Computed values

According to r2SCAN+rVV10, B8 MgTe has a volume per atom of 26.0 Å³ per atom. Experimentally, MgTe (P63mc) has a volume of 33.00 Å³/atom (diffraction).

According to r2SCAN+rVV10, lithium strontium nickel nitride (LiSrNi2N2) [Amm2] has a volume per atom of 14.9 Å³ per atom.

At the r2SCAN+rVV10 level, lanthanum thallium oxide (La3TlO) [Pm-3m] shows a volume per atom of 25.9 Å³ per atom.

According to r2SCAN+rVV10, Cs2NaBiBr6 [I4/m] has a volume per atom of 36.2 Å³ per atom.